{"formula": "TiPt7Si8", "sg": "Pm", "case": "neutral Ti-on-Pt antisite (site 3 of 7), 32-atom cell, from the pure elements", "xc": "r2SCAN meta-GGA", "formation enthalpy [eV]": 0.37}
{"formula": "W2Mo", "sg": "I4/mmm", "case": "(001) surface, 9.4 Å film", "xc": "r2SCAN meta-GGA", "work function [eV]": 4.11}
{"formula": "palmierite-type Sr3P2O8", "case": "neutral phosphorus vacancy, pure-element reservoirs, 52-atom supercell", "xc": "SevenNet-0 (machine-learned potential)", "formation enthalpy [eV]": 12.62}
{"formula": "K2WCl6", "sg": "Fm-3m", "case": "substitutional thallium impurity at the potassium site, 1 out of 8", "xc": "PET-MAD-S 1.6 (machine-learned potential)", "substitution energy [eV]": 2.07}
{"formula": "gamma-TiAl", "xc": "DFT (PBE)", "atomic volume [Å3/atom]": 16.2}
{"formula": "Rb3KHg2O4", "sg": "Amm2", "xc": "DFT (PBEsol)", "conduction-band effective mass [mₑ]": 0.77}
{"formula": "NbGa3", "sg": "Fmmm", "xc": "WC", "D(E) averaged from about 0.4 eV below to about 0.4 eV above EF [states/eV per atom]": 0.215}
{"formula": "(010) Ca2AgGa surface", "sg": "Amm2", "case": "4.1-Å-thick slab", "xc": "DFT (PBEsol)", "mean distance to the closest neighbouring atom [Å]": 2.797, "slab thickness d between the centres of the outermost atoms [Å]": 2.519, "minimum atomic pair distance r_min [Å]": 2.575}
{"formula": "CoCu2", "sg": "Fm-3m", "case": "(111) surface, 16.0 Å film", "xc": "MACE-MPA-0 (machine-learned potential)", "remark": "doubtful: the cells may differ in a second way, such as a distortion that only some of them made, so their differences needn't come from the stated change", "specific surface energy [J/m^2]": 0.11}
{"formula": "InGa2Sb3", "sg": "Imm2", "xc": "DFT (PBE)", "remark": "without LO-TO splitting", "maximum zone-center phonon frequency (no LO-TO splitting) [cm^-1]": 203}
{"formula": "In4Al2As3Sb3", "sg": "P1", "xc": "DFT (PBEsol)", "cell parameter a [Å]": 4.371, "unit-cell parameter b [Å]": 7.540, "c [Å]": 11.55}
{"formula": "(100) CoNiB2 surface", "sg": "P21/m", "case": "7.4-Å-thick slab", "xc": "DFT (PBEsol)", "specific surface energy [J/m^2]": 2.92}
{"formula": "TaW2", "sg": "Fmmm", "xc": "DFT (PBE)", "D(E) averaged from about 0.2 eV below to about 0.2 eV above EF [states/eV per atom]": 0.444, "average Fermi velocity [10⁵ m/s]": 7.883}
{"formula": "(11-20) HfWC surface", "sg": "P3m1", "case": "7.7-Å-thick slab", "xc": "DFT-LDA", "D(E) averaged from about 0.2 eV below to about 0.2 eV above EF [states/eV per atom]": 0.711}
{"formula": "CdTe", "observed": "band gap 1.51 eV (single crystal, 300 K, optical absorption)", "xc": "GLLB-SC", "calculated energy gap [eV]": 1.21}
{"formula": "Sc3AlInN5", "sg": "Cm", "xc": "DFT-LDA", "remark": "doubtful: it includes the strain energy of another functional's geometry", "E_f [eV per atom]": -1.61}